Calculated properties

formula; symmetry; theory; remark; result; measured
beta-silver iodide; P63mc, hexagonal; PBE; without LO-TO splitting; top zone-centre optical mode 109 cm-1; AgI (P63mc): highest zone-centre phonon 112 cm⁻¹ (nanostructure, Raman scattering)
Pd4Sn2Si3; Amm2, orthorhombic; PBE; -; formation enthalpy -0.2 eV/atom; -